Simulation summary

DFT (PBEsol) gives orthorhombic VFe (Imma, orthorhombic) a mean atomic volume of 11 Å3/atom. In the lab, VFe (Pm-3m) shows a volume of 12.32 Å³/atom (diffraction). EAM (force field) predicts that monoclinic CoPdNi₄ (C2/m, monoclinic) (remark: without LO-TO splitting) has a highest-frequency Γ mode without LO–TO splitting of 296 1/cm. AM05 gives Ga2Te5 (I4/m) (+3.38% shear strain between [001] and [100]) a strain-induced change in total energy of 1.904 meV atom⁻¹ and a shearing stress (τ) of 0.587 GPa. DFT-LDA predicts that tetragonal Ti₂Au₂AlIn (P4̄m2, tetragonal) (remark: without LO-TO splitting) has a highest-frequency Γ mode without LO–TO splitting of 302 1/cm. r2SCAN+D3(BJ) gives triclinic C₃₂H₃₄N₂O₂S₂ (P1̄, triclinic) a mean atomic volume of 9 Å3/atom. When it is measured, the volume is 9.44 Å³/atom (173 K, diffraction). r2SCAN+rVV10 predicts that VNi2S6 (C2/m) has an E_form of -0.6 eV atom⁻¹. HSE06+D3(BJ) gives monoclinic C₈H₁₈N₂O₄ (C2/m, monoclinic) (under 1 GPa) (remark: doubtful) a hole effective mass (harmonic mean over directions) of 3.310 m_0. MACE-MPA-0 (machine-learned potential) predicts that PtPd5As (P4/mmm) (-0.75% biaxial strain in the (001) plane) has a mean atomic volume of 16 Å3/atom. TPSS gives Mg2Sc2Pt3 (R-3m) (+3% biaxial strain in the (0001) plane, other dimensions held) a D(E) averaged from about 0.2 eV below to about 0.2 eV above EF of 0.580 states/eV per atom. r2SCAN meta-GGA gives cubic BaYAg₄ (F4̄3m, cubic) a mean atomic volume of 24 Å3/atom. AM05 predicts that trigonal CsLaCdCl₆ (P312, trigonal) (remark: doubtful: it includes the strain energy of another functional's geometry) has an E_form of -1.9 eV atom⁻¹. HSEsol predicts that hexagonal TiVIr₆ (P6̄m2, hexagonal) has a mean atomic volume of 14 Å3/atom. mBJ predicts that SrAl2SnO6 (R32) has a computed band gap of 1.9 eV. AM05 gives orthorhombic Cd₂ZnTe₃ (Immm, orthorhombic) a D(E) averaged from about 0.2 eV below to about 0.2 eV above EF of 0.511 states/eV per atom. SevenNet-l3i5 (machine-learned potential) predicts that scheelite-type scandium vanadate (I4₁/a, tetragonal) (+1% equibiaxial strain in (001), other strain components zero) has a strain-induced change in total energy of 2.757 meV atom⁻¹ and a mean in-plane stress σ∥ (positive = tensile) of 3.982 GPa. DFT (PBEsol) gives rhombohedral Sc₂AlSe (R3m, rhombohedral) a mean atomic volume of 21 Å3/atom. DFT-LDA predicts that hexagonal Nb₄ZnC₂As (P6̄m2, hexagonal) has a D(E) averaged from about 0.2 eV below to about 0.2 eV above EF of 0.347 states/eV per atom. MACE-MPA-0 (machine-learned potential) predicts that HgBeP (P63/mmc) has a frequency of the lowest Γ-point optical mode (negative values denote imaginary frequencies) of -94.34 1/cm. DFT (PBEsol) gives orthorhombic SrNiGa₂ (Cmcm, orthorhombic) a mean atomic volume of 20 Å3/atom. BEEF-vdW gives monoclinic Hf₃ZrRu₄ (C2/m, monoclinic) a D(E) averaged from about 0.4 eV below to about 0.4 eV above EF of 0.313 states/eV per atom. DFT (PBEsol) predicts that tetragonal Y₂BiO₂ (I4/mmm, tetragonal) (uniaxial strain ∥ [100]: +2.4%) has a mean atomic volume of 20 Å3/atom. DFT (PBEsol) predicts that tetragonal Ag₉Cu (P4/m, tetragonal) has a mean atomic volume of 16 Å3/atom. SOGGA11 predicts that orthorhombic WCoNi₂Si₅ (Imm2, orthorhombic) has a mean atomic volume of 14 Å3/atom. SCAN gives tetragonal V₂Pt₃ (I4/mmm, tetragonal) (remark: doubtful: it includes the strain energy of another functional's geometry) an E_form of -0.8 eV atom⁻¹. rSCAN predicts that In2RuAlO6 (R-3) (on the lattice of Bi2RuAlO6) has a net magnetic moment μ of 0.1 Bohr magnetons per atom. DFT-LDA gives rhombohedral GeSn₁₀C₃ (R3m, rhombohedral) (remark: doubtful: it includes the strain energy of another functional's geometry) an E_form of 0.6 eV atom⁻¹. DFT-LDA gives orthorhombic Sb₂S₂Se (Immm, orthorhombic) (remark: without LO-TO splitting) a highest-frequency Γ mode without LO–TO splitting of 232 1/cm. DFT (PBEsol) predicts that monoclinic scandium tantalate (P2₁, monoclinic) (remark: doubtful) has a hole effective mass (harmonic mean over directions) of 3.387 m_0. HSE06 hybrid DFT predicts that CmCl3 (P63/m) has a highest spin moment of any atom of 6.782 μB. MACE-MPA-0 (machine-learned potential) gives tetragonal CaFeCoSiGe (P4mm, tetragonal) a bulk modulus of 99 GPa. r2SCAN meta-GGA predicts that orthorhombic Ta₂Co₂AlAs (Pmm2, orthorhombic) has a mean atomic volume of 15 Å3/atom. optB88-vdW gives tetragonal NiAgIr₆ (P4/mmm, tetragonal) (fixed PtAgIr₆ cell) a D(E) averaged from about 0.2 eV below to about 0.2 eV above EF of 1.619 states/eV per atom, a degree of spin polarisation around EF of -17.31 % and a highest spin moment of any atom of 0.773 μB.